First-principles data

| Formula | Symmetry | Functional | Result | expt. |
|---|---|---|---|---|
| Na5TlO3 | P3m1 | HSE | computed minimum direct band gap 2.04 eV; mass density 4.05 g/cm3; formation energy ΔEcp relative to the most competing phases 66 meV per atom | - |
| NaAlC | F-43m | HSE | computed minimum direct band gap 2.09 eV | - |
| alpha-quartz-type boron phosphate | - | HSE | computed minimum direct band gap 9.51 eV | - |
| Ba2MnAs2 | Ibam | GGA-PBE | computed minimum direct band gap 0.70 eV | - |
| ScZnPO | R-3m | HSE | computed minimum direct band gap 1.64 eV | - |
| Ba2Mn(HPO4)2(H2PO4)2 | P21/c | r2SCAN+U+rVV10 | computed minimum direct band gap 4.74 eV | - |
| lithium beryllium silicate (Li2BeSiO4) | Pmn21 | HSE | computed minimum direct band gap 7.59 eV | - |
| K2FeIO6 | R-3m | r²SCAN | computed minimum direct band gap 1.22 eV | - |
| Ag2CdO4 | P2/c | HSE | computed minimum direct band gap 1.88 eV | - |
| Li2SrAs2 | I4/mmm | HSE | computed minimum direct band gap 0.97 eV | - |
| Mn2TiO6 | Pm | r2SCAN+rVV10 | computed minimum direct band gap 1.12 eV | - |
| CoIBr | I212121 | PBE0 | computed minimum direct band gap 4.40 eV; mass density 3.96 g/cm3 | - |
| KAg3Mn(CN)6 | P312 | r²SCAN | computed minimum direct band gap 1.97 eV | - |
| Mn2VWO6 | P1 | r2SCAN+U | computed minimum direct band gap 1.32 eV | - |
| monoclinic silicon arsenide | C2/m | HSE | computed minimum direct band gap 1.94 eV | band gap 1.45 eV (powder, diffuse reflectance) |
| LuO(OH) | R3m | HSE | computed minimum direct band gap 6.35 eV | - |